Calculated properties

Compound; Symmetry; System; Method; Remark; Result; experiment
TiPtS2Se2; P-3m1; at 6 gigapascals; r2SCAN+D3(BJ); -; "length of lattice vector a 3.492 Å; lattice constant c 10.28 Å; ρ 7.112 g cm⁻³; mean nearest-neighbour distance 2.441 Å"; -
MgHgSe2; Pmn21; -; PBEsol; without LO-TO splitting; highest phonon wavenumber at q = 0 (without LO–TO splitting) 255 cm-1; -
ordered BaPtZn0.25Cd0.75; Imm2; -; r²SCAN; -; "ρ 8.524 g cm⁻³; mean nearest-neighbour distance 2.913 Å; length of lattice vector a 4.610 Å; lattice parameter b 17.88 Å; lattice constant c 8.189 Å; average nearest-neighbor distance around Zn (CN = 3) 2.595 Å"; -
iridium oxide (IrO2); P4_2/mnm; -3% uniaxial strain parallel to [001]; r²SCAN; -; "DOS within ~0.2 eV of E_F 0.476 states/eV per atom; intraband plasma frequency ω_p (isotropic average) 3.941 eV; intraband plasma frequency ω_p (E ∥ ab) 4.338 eV; c-axis Drude plasma frequency 2.992 eV; directionally averaged resistivity–mean free path product 11.87 10⁻¹⁶ Ω m²; resistivity–mean free path product in the basal plane 10.24 10⁻¹⁶ Ω m²"; -
RuAu; Fddd; -; r²SCAN; -; V/N 15.3 Å³ per atom; -
stannite-type CZTSe; -; -; r2SCAN+D3(BJ); -; V/N 22.7 Å³ per atom; volume 22.93 Å³/atom (diffraction)
MgAl2Si2; P-3m1; -; LDA; -; V/N 18.4 Å³ per atom; -
Yb6NbO12; R-3; in the Y6NbO12 lattice; optB88-vdW; 4f levels left out; calculated bandgap energy 0.00 eV; -